DFT results

formula & symmetry & system & method & remark & calculated lowest direct band-gap energy E$_{dir}$ [eV] & experiment \\
\hline
ordered Cd$_{0.5}$Zn$_{0.5}$H$_{2}$ & Cmmm, orthorhombic & in the unit cell of MgZnH$_{4}$ & DFT (PBE) & - & 1.734 & - \\
ordered Ga$_{0.25}$Al$_{0.75}$N & P-43m, cubic & -3% biaxial strain parallel to (001), zero out-of-plane strain & GW (G0W0 from PBE) & - & 4.763 & Ga0.25Al0.75N (alloy, wurtzite, P63mc): band gap = 5.25 eV (film, 300 K, deep-UV photoluminescence) \\
delafossite copper indium oxide & - & +1.6% equibiaxial strain in (10-10) & PBE+D3 & doubtful: the gap is so narrow that the bands may be crossed or inverted & 0.486 & - \\
CdHgZnSe$_{3}$ & P3m1, trigonal & - & DFT (r2SCAN) & - & 0.445 & - \\
Cs6OCl4 & R-3c & +2% biaxial strain in the (0001) plane, other dimensions held & HSE06@PBE & - & 3.264 & - \\
Cs4Au6S5 & P31m & at 2 GPa & HSE06@PBE & - & 3.106 & - \\
B20 ruthenium monosilicide & - & - & DFT (r2SCAN) & - & 0.397 & band gap = 0.31 eV (activated resistivity) \\
trilithium bismuthide (Li$_{3}$Bi) & P6$_{3}$/mmc, hexagonal & -2.4% axial strain in the [0001] direction & PBE+D3 & - & 1.028 & - \\
disilver carbonate (Ag$_{2}$CO$_{3}$) & P2$_{1}$/m, monoclinic & - & HSE06@PBE & - & 2.584 & - \\
ordered Ge$_{0.25}$Si$_{0.75}$ & P2/m, monoclinic & - & DFT-LDA & - & 0.365 & - \\
ordered Ba$_{0.5}$Sr$_{0.5}$Hf$_{0.5}$Ti$_{0.5}$O$_{3}$ & Pmm2, orthorhombic & -4.5% biaxial strain parallel to (001), zero out-of-plane strain & DFT (PBEsol) & - & 2.877 & - \\
HfPtS$_{4}$ & P2/m, monoclinic & in the unit cell of HfPtSe$_{4}$ & rev-vdW-DF2 & - & 1.047 & - \\
La$_{2}$SSe$_{2}$ & P-6m2, hexagonal & -1.2% equibiaxial strain in (10-10) & GW (G0W0 from PBE) & - & 2.468 & - \\
HfSnS4 & - & sheet, on the lattice of HfSnSe4 & hybrid DFT (HSE06) & - & 1.733 & - \\
BaSr$_{2}$Sn$_{3}$O$_{9}$ & P4/mmm, tetragonal & +1.6% equibiaxial strain in (001) & HSE06@PBE & - & 3.316 & - \\
ordered Ge$_{0.5}$Si$_{2.5}$N$_{4}$ & I-4, tetragonal & +0.75% axial strain in the [110] direction & HSE06@PBE & - & 5.455 & - \\
KGe$_{2}$Br$_{5}$ & I4/mcm, tetragonal & - & DFT (PBEsol) & - & 2.114 & - \\
ordered Cd$_{0.5}$Zn$_{0.5}$Se & P3m1, trigonal & - & DFT (PBE) & - & 0.786 & Cd0.5Zn0.5Se (alloy, F-43m): band gap = 2.1 eV (experimental value quoted from Adachi's 2009 compilation) \\
HgTiO$_{2}$Cl$_{2}$ & Pmm2, orthorhombic & - & PBE+D3(BJ) & doubtful & 1.827 & - \\
ordered Si$_{0.5}$Ge$_{0.5}$ & P3m1, trigonal & shear strain of +2.25% between the [1-100] and [0001] directions & GW (G0W0 from PBE) & - & 1.107 & - \\
Mg$_{2}$ZnO$_{3}$ & P-3m1, trigonal & -2.4% axial strain in the [0001] direction & DFT (PBE) & - & 3.130 & - \\
Ga$_{2}$ScN$_{3}$ & P3m1, trigonal & in the unit cell of Ga$_{2}$AlN$_{3}$ & hybrid DFT (HSE06) & - & 4.022 & - \\
InAl3PAs3 & Pm & -2.4% uniaxial strain along [001], other dimensions held & DFT-LDA & - & 1.194 & - \\
ordered Cd$_{0.5}$Zn$_{0.5}$S$_{0.5}$Se$_{0.5}$ & P3m1, trigonal & - & DFT (PBE) & - & 0.579 & Cd0.5Zn0.5S0.5Se0.5 (wurtzite, P63mc): band gap = 2.43 eV (film, 300 K, optical transmission) \\
Cu2InAlO4 & C2/m & - & HSEsol & - & 2.668 & - \\
CdZn4Se5 & I-4m2 & -2% biaxial strain in the (100) plane & PBE+D3 & - & 1.018 & Cd0.2Zn0.8Se (alloy, zincblende, F-43m): band gap = 2.37 eV (film, 300 K, spectroscopic ellipsometry) \\
ZrPtS$_{4}$ & P2/m, monoclinic & +2.4% axial strain in the [010] direction & GW (G0W0 from PBE) & - & 1.367 & - \\
Y2Al3BN6 & Cm & - & DFT (r2SCAN) & - & 2.732 & - \\
AlBN$_{2}$ & P3m1, trigonal & +1.2% axial strain in the [0001] direction & PBE0@PBE & - & 7.032 & - \\
elpasolite cesium lithium lanthanum chloride & - & at 1 GPa & rSCAN & - & 5.235 & - \\
CaPbHfTiO$_{6}$ & Pm, monoclinic & at 6 GPa & DFT-LDA & - & 2.670 & - \\
ordered In$_{0.5}$Ga$_{0.5}$N & P3m1, trigonal & - & GW (G0W0 from PBE) & - & 0.895 & In0.5Ga0.5N (alloy, wurtzite, P63mc): band gap = 1.75 eV (film, 295 K, optical absorption) \\